SevenNet-0 (machine-learned potential) gives BaTi₂O₅ [No. 12] (-1.5% equibiaxial strain in (001)) an E_strained − E_unstrained of 3.986 meV atom⁻¹ and an average in-plane stress (tensile positive) of -3.246 GPa.
MS2 gives Fe3CoMn2 [P3m1] (remark: doubtful: it includes the strain energy of another functional's geometry) a formation energy of 0.26 eV per atom.
GGA-PBEsol gives an isolated sheet of ordered WSe₁.₅S₀.₅ (+4.8% equibiaxial in-plane strain) a conduction-band effective mass of 0.29 m_e.
GGA-PBEsol predicts that InBP₂ [No. 160] has an incompressibility of 86 GPa.
rev-vdW-DF2 predicts that Pt3Se4Te2 [P3m1] (-1% biaxial strain in the (0001) plane) has a density of electronic states g(E) within roughly 0.2 eV on either side of the Fermi level of 0.347 states/eV per atom, an E_strained − E_unstrained of 2.249 meV atom⁻¹ and an average in-plane stress (tensile positive) of -1.637 GPa.
GGA-PBEsol predicts that HoAgSe2 [I41/amd] has a magnetization M of 0.96 μ_B/atom.
MS2 predicts that Be₂InN₂Cl [No. 187] (remark: doubtful) has a harmonic average of the effective mass of holes over crystal directions of 0.859 m_e.
SevenNet-0 (machine-learned potential) predicts that rocksalt TiN [No. 225] (-1.2% strain applied along the [111] axis) (remark: without LO-TO splitting) has a maximum zone-center phonon frequency (no LO-TO splitting) of 501 cm^-1.
GGA-PBE gives SeO₂ [No. 136] a theoretical energy gap of 0.00 eV.
PET-OMAD-S (machine-learned potential) gives ScInGaAlO₆ [No. 146] (-1.5% equibiaxial strain in (0001)) an average volume per atom of 10.2 Å^3/atom.
GGA-PBEsol predicts that a sheet of ZrPtSe4 has a VBM depth below vacuum of 5.00 eV.
PW91 gives ordered Sc₀.₆In₀.₄N [No. 139] a theoretical energy gap of 0.43 eV.
GGA-PBE predicts that NaLiB2Cl8 [Amm2] has a conduction-band effective mass of 0.66 m_e.
EAM (force field) predicts that W2CoPt [Pmm2] has an average volume per atom of 15.4 Å^3/atom.
GGA-PBEsol gives GaAl₂N₃ [No. 156] (+2% biaxial (112̄0) strain at constant perpendicular cell length) a theoretical smallest valence-to-conduction band gap at the same k-point of 2.571 eV. Experiment gives GaAl2N3 (alloy, P63mc) a band gap of 4.87 eV (film, optical transmittance and reflectance).
PET-OMat-S (machine-learned potential) predicts that Pb3Si3N8 [P-6] has an elastic tensor component C44 of 44.37 GPa, a Voigt-Reuss-Hill Poisson ratio ν_VRH of 0.278, a speed of sound (longitudinal, polycrystalline) of 4.926 km/s, a polycrystalline shear wave velocity of 2.732 km/s and a Debye temperature from elastic constants of 374.9 K.
GFN1-xTB (tight binding) gives WMoS₃Se [No. 8] (-1% equibiaxial strain in (100)) a theoretical energy gap of 1.60 eV.
GGA-PBEsol predicts that ZrW2TiSi4 [Pm] has a density of electronic states g(E) within roughly 0.2 eV on either side of the Fermi level of 0.655 states/eV per atom.
non-SCC DFTB (tight binding) gives beta-quartz SiO₂ (-2.4% strain applied along the [11̄00] axis) an E_strained − E_unstrained of 2.831 meV atom⁻¹ and a uniaxial tensile stress (negative in compression) of -2.840 GPa.
LDA gives Sc₂GaAlO₆ [No. 146] (+3% biaxial (0001) strain at constant perpendicular cell length) a conduction-band effective mass of 2.15 m_e.
GGA-PBEsol gives Ga6SbBi5 [Pmm2] (+1.6% uniaxial strain along [100]) a density of electronic states g(E) within roughly 0.4 eV on either side of the Fermi level of 0.102 states/eV per atom, an E_strained − E_unstrained of 1.451 meV atom⁻¹ and a uniaxial tensile stress (negative in compression) of 0.883 GPa.
PET-MAD-S 1.6 (machine-learned potential) gives IrWS [No. 31] (remark: doubtful: it relaxed to a cell whose proportions differ from the given one's by over 8%) a shear modulus (VRH average) of 54.89 GPa, an isotropic Young's modulus in the Voigt–Reuss–Hill (VRH) scheme of 150.2 GPa, a Voigt-Reuss-Hill Poisson ratio ν_VRH of 0.368, a speed of sound (longitudinal, polycrystalline) of 4.506 km/s, a polycrystalline shear wave velocity of 2.060 km/s and a Debye temperature from elastic constants of 266.4 K.
PBE+U predicts that KScZr2O6 [Amm2] has a conduction-band effective mass of 1.52 m_e.
MACE-MPA-0+D3(BJ) (machine-learned potential) gives cinnabar HgTe an incompressibility of 32 GPa. Measurements on HgTe (zincblende, F-43m) find a bulk modulus of 43 GPa.